Computed values

When a sheet of MoReS4 (+1.5% biaxial strain in its plane) is calculated with GGA-PBEsol, the vacuum work function is 4.49 eV.

We ran HSE06@PBE on SnMoS4 (space group P-6m2) (+3% uniaxial strain along [0001]) and found that its calculated VBM–CBM gap is 0.42 eV.

We ran MACE-MPA-0+D3(BJ) (machine-learned potential) on an isolated sheet of boron arsenide (remark: without LO-TO splitting) and found that its ω_max(Γ) is 537 cm-1.

We ran PET-OMAD-S (machine-learned potential) on Hf2Rh3Zn3 (space group P4mm) and found that its lowest ω_opt(Γ) (< 0 if imaginary) is 89.97 cm-1.

We ran rev-vdW-DF2 on AlBN2 (space group P-6m2) and found that its volume per atom is 12.4 Å³ per atom.

When InScO3 (space group P63/mmc) is calculated with PW91, the volume per atom is 13.2 Å³ per atom.

We ran r2SCAN meta-GGA on Ti3MoSi2C6 (space group C2) (+1% biaxial strain in the (001) plane) and found that its d_max from Mo to its first coordination shell is 2.007 Å and its (001) out-of-plane strain is -1.209 %.

When TaNb3S8 (space group P2/m) is calculated with r²SCAN+D3(BJ)-ATM, the electronic density of states near the Fermi level (within about 0.4 eV) is 0.544 states/eV per atom.

We ran GGA-PBE on MoSi2-type Cr2Al (+2% uniaxial strain along [110], other dimensions held) and found that its lowest ω_opt(Γ) (< 0 if imaginary) is 201.8 cm-1.

We ran GGA-PBEsol on ScIn3B3 (space group R3m) (+3% biaxial strain in the (0001) plane) and found that its length of lattice vector a is 8.889 Å, its unit-cell parameter c is 6.450 Å, its mass per unit volume is 4.761 g/cm^3, its ⟨dNN⟩ is 2.044 Å, its shortest bond length from In to its first coordination sphere is 2.275 Å and its d_max from In to its first coordination shell is 2.460 Å.

When MgS2 (space group R-3m) (started as R-3m) is calculated with GGA-PBE, the enthalpy of formation is -0.84 eV atom⁻¹.

We ran GFN1-xTB (tight binding) on CuAu-ordered Ga2PAs (space group P-4m2) (+1.6% biaxial strain in the (001) plane, other dimensions held) and found that its total energy per atom referenced to zero strain is 4.967 meV per atom and its average of the two in-plane principal stresses (tension taken as positive) is 2.081 GPa.

We ran GGA-PBEsol on tetragonal zirconia (-3% uniaxial strain along [001]) and found that its length of lattice vector a is 3.600 Å, its unit-cell parameter c is 5.021 Å, its mass per unit volume is 6.290 g/cm^3, its ⟨dNN⟩ is 2.090 Å, its shortest bond length from O to its first coordination sphere is 2.090 Å and its d_max from O to its first coordination shell is 2.090 Å. Measurements on unstrained ZrO2 (P42/nmc) find a = 3.599, c = 5.159 Å (powder X-ray diffraction). Measurements on unstrained ZrO2 (tetragonal, P42/nmc) find a density of 6.1 g/cm³ (high-temperature form).

When NbWAl6 (space group P4/mmm) (at 12 GPa) is calculated with PET-OMat-S (machine-learned potential), the volume per atom is 14.4 Å³ per atom.

When In3PAs2 (space group Imm2) is calculated with DFT-LDA (remark: doubtful), the VRH shear modulus G is 27.46 GPa, the aggregate Young's modulus Y (VRH) is 71.94 GPa, the Poisson's ratio (Voigt–Reuss–Hill average) is 0.310, the theoretical Vickers hardness (Hv, empirical model) is 4.147 GPa, the polycrystalline longitudinal elastic wave velocity vl is 4.278 km s⁻¹ and the shear sound speed (polycrystalline) is 2.246 km s⁻¹.

We ran MACE-MPA-0 (machine-learned potential) on Ni3Zn (space group Pm-3m) (on the lattice of Ni3Si) and found that its VRH shear modulus G is 84.75 GPa, its aggregate Young's modulus Y (VRH) is 226.8 GPa, its C11 is 289.0 GPa, its C12 is 206.0 GPa, its C44 is 136.2 GPa and its Poisson's ratio (Voigt–Reuss–Hill average) is 0.338.

We ran GGA-PBEsol on LaRu2Ge2 (space group I4/mmm) and found that its mass per unit volume is 8.821 g/cm^3, its ⟨dNN⟩ is 2.602 Å, its length of lattice vector a is 4.268 Å, its unit-cell parameter c is 10.05 Å and its average Ru-site bond length (4 nearest neighbors) is 2.429 Å. In the lab, it shows a = 4.314, c = 10.129 Å (polycrystal, X-ray diffraction).

When rock-salt indium nitride (space group Fm-3m) (+1.6% uniaxial strain along [001]) is calculated with GGA-PBE, the lowest ω_opt(Γ) (< 0 if imaginary) is 185.4 cm-1.

We ran r2SCAN meta-GGA on SnSi13 (space group R3) (on the lattice of GeSi13) and found that its C33 is 210.1 GPa, its C44 is 59.11 GPa, its Poisson's ratio (Voigt–Reuss–Hill average) is 0.242, its polycrystalline longitudinal elastic wave velocity vl is 8.239 km s⁻¹, its shear sound speed (polycrystalline) is 4.806 km s⁻¹ and its θD from the mean sound velocity is 581.5 K.

When TiBiFe2O6 (space group R3) (-0.75% uniaxial strain along [0001]) is calculated with GGA-PBEsol (remark: not the ground state), the volume per atom is 11.4 Å³ per atom.

We ran LDA (VWN) on β-gallium(II) sulfide (space group P63/mmc) and found that its calculated VBM–CBM gap is 1.33 eV. Measurements on it find a band gap of 2.53 eV.

When NiBrI (space group R3m) (+3% biaxial strain in the (0001) plane) is calculated with rev-vdW-DF2, the largest atomic spin magnetic moment is 1.244 μ_B, the total energy per atom referenced to zero strain is 12.49 meV per atom and the average of the two in-plane principal stresses (tension taken as positive) is 2.572 GPa.

When RuAgCu (space group Imm2) (at 3 GPa) is calculated with GGA-PBEsol, the length of lattice vector a is 2.578 Å, the cell length b is 3.788 Å, the unit-cell parameter c is 8.428 Å, the mass per unit volume is 11.00 g/cm^3, the ⟨dNN⟩ is 2.578 Å and the average Ru-site bond length (12 nearest neighbors) is 2.688 Å.

We ran GGA-PBEsol on Cs2SiSe3 (space group C2/m) (+3.6% shear strain between [001] and [010]) and found that its mh* (harmonic average over directions) is 1.455 m_e, its total energy per atom referenced to zero strain is 0.623 meV per atom and its τ is 0.153 GPa.

We ran PET-OMat-S (machine-learned potential) on Cs2SnPbI6 (space group P4/m) and found that its bulk modulus B0 is 15 GPa.

We ran GGA-PBEsol on NaLiV2O6 (space group C2/c) (-2% biaxial strain in the (001) plane) and found that its calculated smallest direct gap is 3.138 eV.

When cubic lead zirconate (space group Pm-3m) is calculated with WC (remark: doubtful: it includes the strain energy of another functional's geometry), the ΔE (vs. I4/m phase) is -26.07 meV per atom.

When InBNSb (space group P3m1) (+1.2% biaxial strain in the (0001) plane) is calculated with r2SCAN meta-GGA, the electronic density of states near the Fermi level (within about 0.2 eV) is 0.117 states/eV per atom, the total energy per atom referenced to zero strain is 3.339 meV per atom and the average of the two in-plane principal stresses (tension taken as positive) is 2.655 GPa.

When Cu2InGaO4 (space group P2/m) is calculated with B3LYP, the calculated smallest direct gap is 2.688 eV.

We ran r2SCAN meta-GGA on TaNbO4 (space group P21/c) (+1.2% biaxial strain in the (100) plane) and found that its volume per atom is 11.9 Å³ per atom.

We ran revPBE on WTiV2O8 (space group P2/m) and found that its calculated VBM–CBM gap is 0.00 eV.

We ran GGA-PBEsol on cubic strontium titanate (-2% uniaxial strain along [001]) and found that its total energy per atom referenced to zero strain is 4.941 meV per atom and its uniaxial stress (+ tensile, − compressive) is -6.649 GPa.